[DFT (r2SCAN)] Ga2NAs(11-20) slab [R3m, #160], 3.6 Å thick layer: electron affinity (EA) = 3.3 eV
[HSE06@PBE] red mercuric iodide, ultrathin sheet, 1L nanosheet: electron affinity (EA) = 3.9 eV
[DFT (r2SCAN)] ordered GaP0.2As0.4Sb0.4(11-20) slab [R3m, #160], 4.1 Å thick layer: valence band maximum below the vacuum level = 5.3 eV
[DFT (r2SCAN)] Co2NiSi6 [P-3m1, #164], Ge on the Si site (next to 4 Co), 1 of 24 replaced: ΔE_sub = 0.8 eV
[hybrid DFT (HSE06)] rutile-type silica(001) slab, 6.7 Å thick layer: valence band maximum below the vacuum level = 8.0 eV; vs observed: SiO2 (amorphous): ionisation energy 9.4 eV
[DFT (LDA)] GaAlP2 [I-42d], neutral Ga-on-Al antisite, 32-atom cell, from the pure elements (remark: doubtful: it includes the strain energy of another functional's geometry): formation energy = 0.4 eV
[DFT (LDA)] rocksalt lutetium nitride: atomic volume = 13 Å3/atom; vs observed: volume 13.53 Å³/atom (diffraction)
[PW91] Cr2VO4 [Fd-3m, #227]: E_f = -1.9 eV/atom
[DFT (r2SCAN)] Hf4CoIr3Sb4 [P-43m, #215], Bi on the Sb site, 1 of 8 replaced: ΔE_sub = 1.1 eV
[PET-OMAD-S (machine-learned potential)] LiSc2Pt [Fm-3m, #225]: E_f = -0.8 eV/atom
[PBE0@PBE] ordered Mg0.5Zn0.5Se(10-10) slab [P6_3mc, #186], 3.6 Å thick layer: electron affinity (EA) = 2.9 eV
[DFT (r2SCAN)] L11 PtCu, neutral Pt on the Cu site, supercell size: 32 atoms: average displacement of first-nearest-neighbor atoms away from the defect site = 0.027 angstrom, displacement d_max of the most displaced host atom = 0.056 angstrom
[DFT (r2SCAN)] Hg2ZnTe3 [C2], Al substituting for Hg, 1 in 8: average distance from the dopant site to its 2 nearest neighbors = 2.664 angstrom, relative change in mean atomic volume = -0.625 %
[PBE+D3(BJ)] AlVSe2S2 [Pm, #6]: average layer-to-layer distance = 5.752 angstrom
[DFT (PBE)] ordered In0.25Ga0.75Te0.25Se0.75 [P3m1, #156], neutral Ga on the In site, 32-atom supercell, -0.75% in-plane biaxial strain, (0001)-oriented in the ordered crystal's frame, pure-element reservoirs (remark: doubtful: it includes the strain energy of another functional's geometry): formation energy = -0.3 eV
[PET-MAD-S 1.6 (machine-learned potential)] ordered PtTe0.5Se1.5 [P2/m, #10] (remark: doubtful: it includes the strain energy of another functional's geometry): E_f = -0.4 eV/atom